Simulation summary

InZn₂AgS₄ [P3m1, trigonal] by r²SCAN+rVV10 → volume 19.6 Å³ per atom
MoBi₂O₅ [P1̄, triclinic] by r²SCAN+rVV10 → calculated band gap 1.21 eV
Rh₂Mg₃Sb₄ [R3, rhombohedral] by r²SCAN+rVV10 → density 6.31 g/cm³, energy above competing phases 89 meV/atom, cohesive energy 3.59 eV/atom, states at Fermi level 0.43 per eV per atom
Sc2Ti3IrO12 [P2] by r²SCAN+U → formation energy -2.87 eV per atom
Ti₅LaBa₄H₆O₉ [R3m, rhombohedral] by DFT (r2SCAN) → volume 13.2 Å³ per atom
Sr₂CuP₂O₈ [C2/m, monoclinic] by r²SCAN+U → largest atomic moment 0.72 μB, magnetisation 0.00 T, lead of parallel spins over the best other order -11 meV per magnetic atom
schafarzikite (FeSb₂O₄) by r²SCAN+U+rVV10 → calculated least direct gap 1.42 eV
MnSr₂OS₃ [P1̄, triclinic] by DFT (r2SCAN) → calculated least direct gap 2.12 eV
TaIrO₅ [Pnma, orthorhombic] by r²SCAN+rVV10 → density 10.60 g/cm³, energy above competing phases 23 meV/atom, cohesive energy 6.28 eV/atom, states at Fermi level 0.12 per eV per atom
VZrSbO₇ [P2/c, monoclinic] by r²SCAN+rVV10 → magnetic moment 0.00 μB per atom
TiGeRuO₆ [P2₁/c, monoclinic] by r²SCAN+U → density 5.77 g/cm³, energy above competing phases 2 meV/atom
Ta₃Sc [P6₃/mmc, hexagonal] by DFT (r2SCAN) → formation energy 0.28 eV per atom
V₄Ti₈Sr₁₁NaN₂₄ [P4mm, tetragonal] by DFT (PBEsol) (remark: the magnetic order is undecided) → largest atomic moment 0.25 μB, magnetisation 0.00 T, size of the spin polarisation at Fermi level 0.00 %, lead of parallel spins over the best other order -4 meV per magnetic atom
Sc2Te2S [P-1] by r²SCAN+rVV10 → density 4.72 g/cm³, energy above competing phases 17 meV/atom, cohesive energy 4.98 eV/atom
SnBiGeO₅ [P1, triclinic] by r²SCAN+rVV10 → density 7.94 g/cm³, energy above competing phases 78 meV/atom, cohesive energy 4.70 eV/atom
IrGa₂O₆ [P2₁2₁2, orthorhombic] by DFT (r2SCAN) → shear modulus 88 GPa, Young's modulus 231 GPa
AlMn₈Ti₆Hf (210) surface [Pm3̄m, cubic] by DFT (r2SCAN) → surface energy 1.82 J/m²
ScZrMn3Co [Cm] by DFT (r2SCAN) (remark: the magnetic order is undecided) → largest atomic moment 3.13 μB, magnetisation 0.30 T, size of the spin polarisation at Fermi level 7 %, lead of parallel spins over the best other order -31 meV per magnetic atom
Ni₂NbP₂ [P3̄m1, trigonal] by r²SCAN+rVV10 → density 6.76 g/cm³, cohesive energy 5.50 eV/atom, states at Fermi level 0.602 per eV per atom
Co₃Ce₂P₂N₂ [Cmcm, orthorhombic] by r²SCAN+rVV10 → volume 13.3 Å³ per atom
Cu₃O₄ [P2₁/c, monoclinic] by r²SCAN+U → volume 10.1 Å³ per atom
InMg₂AgTe₄ [I4̄, tetragonal] by hybrid DFT (HSE06) → calculated band gap 1.90 eV
Cu₂CSe₃ [P2, monoclinic] by r²SCAN+rVV10 → magnetic moment 0.00 μB per atom
Fe₃CoCs₃O₈ [P1, triclinic] by hybrid DFT (HSE06) → calculated least direct gap 2.80 eV, density 4.32 g/cm³, energy above competing phases 12 meV/atom
Fe₇B₂F₂₆ [P1̄, triclinic] by r²SCAN+U → shear modulus 38 GPa, Young's modulus 76 GPa
Sr₂AlGeRu₂O₁₀ [Pc, monoclinic] by r²SCAN+U → volume 12.8 Å³ per atom
La3Ni26 [P-3m1], double counting: fixed, bands: r2scan, kelvin: 600 by r²SCAN+DMFT at 600 K with a fixed double counting, paramagnetic → paramagnet's gap by DMFT 0.0 eV, paramagnet's largest lasting local moment along one axis by DMFT 0.25 μB, largest instantaneous local moment along one axis by DMFT 1.02 μB
Rb₅CsTe₃ [Pnma, orthorhombic] by HSEsol → volume 48.5 Å³ per atom
NaNO3 [P4332] by DFT (r2SCAN) → density 1.15 g/cm³, energy above competing phases 52 meV/atom, cohesive energy 3.83 eV/atom; vs measured: NaNO3 (R-3c): cohesive energy = 1795.4 kJ/mol (enthalpy of atomisation at 298 K); NaNO3 (soda-niter, R-3c): density = 2.25 g/cm³
MnCo₃Se₄ [Cm, monoclinic] by r²SCAN+rVV10 → formation energy -0.40 eV per atom
strontium hexaferrite (SrFe₁₂O₁₉) by r²SCAN+U → volume 10.9 Å³ per atom; vs measured: volume = 10.39 Å³/atom (diffraction)
RuSnNa₂O₆ [P2₁/c, monoclinic] by DFT (r2SCAN) → formation energy -1.47 eV per atom